Calculated properties

compound  symmetry  system  theory  remark  result  experiment
Ge2Si3  C2/m  P substituting for Ge (next to 3 Ge and 1 Si), 1 in 12  r²SCAN  -  a-axis length 6.777 Å; b lattice parameter 3.900 Å; lattice parameter c 16.00 Å; mean distance between the dopant and its 4 nearest neighbours 2.367 Å; volumetric strain based on volume per atom -0.774 %  -
NbS2Cl2  C2/m  neutral Cl vacancy, 30-atom cell  HSE06@PBE  doubtful  calculated largest energy gap near the Fermi level 1.200 eV  undoped NbS2Cl2 (C2/m): band gap 1.89 eV (single crystal, 298 K, indirect, optical absorption)
ordered W0.5Mo0.5Te2  Pmn21, #31  2D sheet, N = 3 layers  PBE+D3(BJ)  -  electronic DOS in a window of about ±0.2 eV centered on the Fermi energy 0.246 states/eV per atom  -
MgZn4S5  R3m  (11-20) surface, 5.8 Å film  PET-OMat-S (machine-learned potential)  -  E_surf 0.45 J m⁻²  -
SnPb3S4  Pm-3m, #221  -  WC  -  calculated electronic band gap 0.00 eV  -
WMoSe4  -  sheet  LAK  -  E_vac − E_VBM 5.34 eV  -
CoSi2  -  (111) film, about 12 Å thick, with Ti for the outermost Si  GGA-PBE  -  WF 3.01 eV  -
ordered AlTe0.25Se0.25S0.5  P3m1, #156  neutral S_Te defect, 72-atom simulation cell, with respect to the elemental phases  r2SCAN+D3(BJ)  -  E_form -1.88 eV  -
YCoGa5  P4/mmm  Ca substituting for Y, 1 in 4  PET-OMat-S (machine-learned potential)  -  substitution energy E_sub 0.99 eV  -
Ta3NbC3  Cm, #8  -  GGA-PBEsol  -  average volume per atom 12.2 Å³/atom  -
FeSi-type CoSi  -  (0 0 1) face, 6.6 Å slab  PET-OMat-S (machine-learned potential)  -  E_surf 1.91 J m⁻²  -
2H-SiC  -  neutral C_Si defect, C-rich environment, 36 atoms per supercell  rev-vdW-DF2  doubtful: it includes the strain energy of another functional's geometry  E_form 2.87 eV  -
VSnS2Se2  Pm, #6  2D sheet, 1L  DFT-LDA  -  net magnetic moment μ 0.13 Bohr magnetons per atom  -
ordered K2Na2OI1.5Cl0.5  Amm2, #38  -  GGA-PBEsol  doubtful: it relaxed to a cell whose proportions differ from the given one's by over 8%  hole conductivity effective mass (directional harmonic mean) 1.488 m₀; ΔE_mix vs. I4/mmm K2Na2OI2 and I4/mmm K2Na2OCl2 9.182 meV/atom  -
Mg3P2O8  R-3m, #166  -  DFT-LDA  doubtful: it includes the strain energy of another functional's geometry  E_f -2.83 eV atom⁻¹  Mg3P2O8 (P21/c): formation enthalpy -3780 kJ/mol, or -3.014 eV/atom (powder, 298 K, tabulated thermochemical value)
AgCuPdSn  Pmn21, #31  -  PET-MAD-S 1.6 (machine-learned potential)  -  bulk modulus B0 106 GPa  -